Calculated properties

Formula, Space group, System, Theory, Result, measured
PbCdSe2, R-3m, -, r2SCAN, lowest q = 0 optical phonon frequency ν_opt (minus sign if imaginary) 56.49 cm⁻¹, -
cubic perovskite YAlO3, Pm-3m, under an applied pressure of 5 GPa, PBE, "lowest q = 0 optical phonon frequency ν_opt (minus sign if imaginary) -64.99 cm⁻¹; orientationally averaged electronic relative permittivity εr,∞ 4.638", "YAlO3 (orthorhombic distorted perovskite (Pbnm), Pnma) at ambient pressure: electronic permittivity 3.677 (single crystal, along a, 300 K, spectroscopic ellipsometry)"
HfTe2, P-3m1, uniaxial strain ε = -1.2% along [0001], rev-vdW-DF2, lowest q = 0 optical phonon frequency ν_opt (minus sign if imaginary) 91.49 cm⁻¹, -
LaRhSi3, I4mm, "[100], [001] shear strain component = +3.6%", PET-MAD-S 1.6 (machine-learned potential), lowest q = 0 optical phonon frequency ν_opt (minus sign if imaginary) 112.2 cm⁻¹, -